Fe$_{3}$NiS$_{6}$ [No. 148] / LDA (remark: doubtful: it includes the strain energy of another functional's geometry) / enthalpy of formation -0.60 eV/atom
SrYZn$_{2}$Ga$_{2}$ [No. 164] / PBEsol / enthalpy of formation -0.52 eV/atom
Ga$_{2}$Al$_{3}$PAs$_{4}$ [No. 44] / LAK (remark: doubtful: it includes the strain energy of another functional's geometry) / enthalpy of formation -0.56 eV/atom
MgCd$_{4}$Se$_{5}$ [No. 82] / PBEsol / m$_{e}$* 0.09 m0
Sn$_{4}$HfS$_{4}$Se$_{6}$ [No. 156] / LDA / calculated E$_{g}$^dir 0.975 eV
Tl$_{2}$SnH$_{5}$F [No. 107] / optPBE-vdW / calculated band gap 1.88 eV
Cu2MnGeS4 [I-42m], +1% biaxial strain in the (001) plane / rVV10 / density of states within about 0.2 eV of the Fermi energy 0.125 states/eV per atom / spin polarisation of the electronic states near the Fermi level 18.29 % / largest atomic spin magnetic moment 4.107 μ_B / total energy per atom referenced to zero strain 0.953 meV/atom / mean in-plane normal stress in the tension-positive convention 0.813 GPa; vs experiment: unstrained Cu2MnGeS4 (Pmn21): ordered moment 4.3 μB (for Mn, neutron diffraction)
Sn$_{5}$Se$_{6}$ [No. 12] / OFR2 / density of states within about 0.4 eV of the Fermi energy 0.412 states/eV per atom
Ti$_{2}$Co$_{5}$NiAl$_{4}$ [No. 139] / rev-vdW-DF2 (remark: doubtful: it includes the strain energy of another functional's geometry) / enthalpy of formation -0.58 eV/atom
FeSbO$_{4}$ [No. 109] / GAM / enthalpy of formation -1.20 eV/atom
Zn4PbGeO8 [C2/m] / r2SCAN (remark: doubtful) / hole eff. mass (directional harmonic avg.) 1.704 m0
Fe$_{2}$CrMn [No. 225] / PBEsol+SOC (remark: doubtful) / magnetization M 1.30 Bohr magnetons per atom
UCo$_{2}$Ni$_{2}$Pb [No. 44] / MACE-MPA-0 (machine-learned potential) / lowest optical phonon frequency at Γ (imaginary shown as negative) 24.42 cm^-1
MgSnO$_{2}$ [No. 107] / r2SCAN+D3(BJ) / enthalpy of formation -2.07 eV/atom
SrIn$_{2}$O$_{4}$ [No. 40] / PBEsol / hole eff. mass (directional harmonic avg.) 1.147 m0
RbLiSe [No. 129] / PBEsol / static dielectric constant κ 8.4